DFT results

Formula	Space group	Case	Functional	Remark	Result	lab value
Pt7Pd	Fm-3m	Al substituting for Pt (next to 12 Pt), 1 in 28	SevenNet-l3i5 (machine-learned potential)	-	substitutional energy -2.84 eV	-
AlGa₂Ru₃	-	film, in (010) orientation,, slab thickness ca. 13 Å, Miller indices {110} in the underlying cubic lattice, Si substitution at the outermost Ga positions	vdW-DF3-opt1	-	work function 5.00 eV	-
Cu₂NiPd	R3̄m	(101̄0) face, slab thickness = 4.5 Å	DFT (PBEsol)	-	average nearest-neighbor distance 2.410 angstrom; distance between the top and bottom atomic planes of the slab 4.222 angstrom; minimum atomic pair distance r_min 2.326 angstrom	-
ordered Sn₀.₂₅Ge₀.₂₅Si₀.₅C	I4̄	-	GFN1-xTB (tight binding)	-	K0 183 GPa	-
MoIr2Co	Amm2	neutral Ir vacancy (site 2 of 3), 32-atom cell	HSE06 hybrid DFT	doubtful	total magnetization of the cell 12.02 μ_B	-
ordered GaSe₀.₅S₀.₅	-	Bi(Se) in a sheet, 1 in every 8 substituted	r2SCAN+D4	doubtful	E_vac − E_CBM 5.49 eV	-
WMg₂O₅	Cmcm	S(O) (3-fold site), 1 in every 30 substituted	DD-r2SCANH	-	calculated largest gap near EF 4.143 eV; calculated energy gap between occupied and unoccupied states 4.143 eV	-
Ta₃Mg₅N₈	R3̄m	neutral Vac(Mg) (site 2 of 3), 32-site supercell, all Δμ = 0 relative to the elemental phases	r2SCAN meta-GGA	-	E_f 3.04 eV	-
HgPb₂O₂Cl₂	C2/m	(010) face, slab thickness = 3.9 Å	HSE06 hybrid DFT	-	calculated band-gap energy 4.02 eV	-
Ga₇P₂As₅	I4̄m2	Bi(As) (site 3 of 3), 1 in every 10 substituted	DFT (PBEsol)	-	calculated largest gap near EF 0.368 eV; calculated energy gap between occupied and unoccupied states 0.368 eV	-
AuNiPdTi	-	film, in (100) orientation,, approximately 8 Å thick, with Ag on the outermost Au sites	DFT (PBEsol)	-	average nearest-neighbor distance 2.602 angstrom; distance between the outermost atomic planes 6.268 angstrom; nearest-neighbor distance between a substituted site and the rest of the film 2.761 angstrom	-
CaLiN	P4₂/mmc	-	r2SCAN meta-GGA	-	unit-cell edge length a 3.796 angstrom; length of lattice vector c 6.424 angstrom	-
1T-TiS₂	-	-	HSE06 hybrid DFT	-	calculated largest gap near EF 0.617 eV; calculated energy gap between occupied and unoccupied states 0.617 eV	band gap = 0.3 eV (CdI2 type, single crystal)
TlLaSeTe	R3m	(112̄0) face, slab thickness = 8.9 Å	HSE06 hybrid DFT	-	E_vac − E_CBM 2.61 eV	-
Ti₁₂Zr₆O	R3̄m	-	MACE-MPA-0 (machine-learned potential)	-	K0 113 GPa	-
CaScS2	R-3m	neutral N interstitial, 28-atom cell, from the pure elements	DFT-LDA	doubtful: it includes the strain energy of another functional's geometry	E_f -0.05 eV	-
GaSF	Pnnm	-	DD-r2SCANH	-	calculated largest gap near EF 5.701 eV; calculated energy gap between occupied and unoccupied states 5.701 eV	-
GaCd₂AgSe₄	I4̄2m	-	DFT (PBEsol)	-	Debye temperature from elastic constants 194.8 K	-
Rb2CaThSe4	P2/m	Gd substituting for Th, 1 in 4	mBEEF	doubtful: it includes the strain energy of another functional's geometry	substitutional energy 1.66 eV	-
SnFeNbLi	F4̄3m	-	r2SCAN meta-GGA	-	calculated direct band gap 1.449 eV	-
CoNiCuAl2	P3m1	(11-20) surface, 7.8 Å film	r2SCAN meta-GGA	-	average nearest-neighbor distance 2.370 angstrom; distance between the top and bottom atomic planes of the slab 6.013 angstrom; minimum atomic pair distance r_min 2.301 angstrom	-
Al₅InN₅As	P3m1	S(N) (site 1 of 5), 1 in every 15 substituted	PBEsol+D3(BJ)	doubtful: it includes the strain energy of another functional's geometry	substitutional energy 1.95 eV	-
Rb2HfCl6	-	(10-11) film, about 12 Å thick ({111} on the underlying cubic axes), with Cs for the outermost Rb	DFT (PBEsol)	-	average nearest-neighbor distance 2.681 angstrom; distance between the outermost atomic planes 8.644 angstrom; nearest-neighbor distance between a substituted site and the rest of the film 3.523 angstrom	-
Tl4ZrTe4	C2/m	neutral Tl vacancy (5-fold site), 27-atom cell	r2SCAN meta-GGA	-	average outward breathing displacement of the defect's nearest neighbours -0.034 angstrom; max. displacement of host atoms 0.166 angstrom	-
TcNa₄O₅	I4	Mn(Na), 1 in every 12 substituted	r2SCAN meta-GGA	-	unit-cell edge length a 6.970 angstrom; length of lattice vector c 5.120 angstrom; mean dopant–neighbour distance over the 6 closest atoms 2.091 angstrom; relative change in volume per atom -0.250 %	-
Fe₄TaSc	F4̄3m	neutral Vac(Sc), 24-atom supercell	r2SCAN+rVV10	-	near-Fermi-level density of states (DOS, window half-width ≈ 0.4 eV) 0.555 states/eV per atom; near-EF spin polarization -5.19 %; total magnetization of the cell 28.01 μ_B; highest spin magnetic moment among all atomic sites 2.530 μ_B	-
Hf4PdPtNi2Si4	Pm	-	HSE06 hybrid DFT	-	calculated band-gap energy 0.86 eV	-
HfPt6Cu	P4/mmm	Ni substituting for Cu, 1 in 4	HSE06 hybrid DFT	doubtful	substitutional energy -0.57 eV	-
WCoSr₂O₆	I4/m	(100) face, slab thickness = 5.5 Å	HISS	not the ground state; doubtful: this k-mesh is coarse for a metal	E_vac − E_CBM 2.10 eV	-
Ni₃Si	I4/mmm	(100) face, slab thickness = 3.5 Å	DFT (PBEsol)	-	work function 4.82 eV	-
Ru₃Ba₄O₁₀	Cmce	-	DFT (PBEsol)	doubtful	K0 113 GPa	bulk modulus = 113.3 GPa (X-ray diffraction to 5.4 GPa)
Cs₂PoCl₂Br₄	I4/mmm	(101) face, slab thickness = 18.8 Å	HSE06 hybrid DFT	-	E_vac − E_VBM 6.90 eV	-